Heusler Pd$_2$HfAl by HSE06 → heat of formation -0.94 eV per atom
La2Zr2O7 (Fd-3m) by HSEsol → isotropic shear modulus 95.5 GPa, isotropic modulus of elasticity E 244 GPa, ν (polycrystalline) 0.276, second-order elastic constant C$_{11}$ 299 GPa, second-order elastic constant C$_{12}$ 122 GPa, second-order elastic constant C$_{13}$ 122 GPa [experimental value: shear modulus 94.2 GPa (pyrochlore, ceramic, 298 K, fully dense value, ultrasonic pulse-echo), Young's modulus 236.2 GPa (polycrystal, 95.5% dense, pulse-echo), Poisson's ratio 0.268 (pyrochlore, 298 K, ultrasonic pulse-echo)]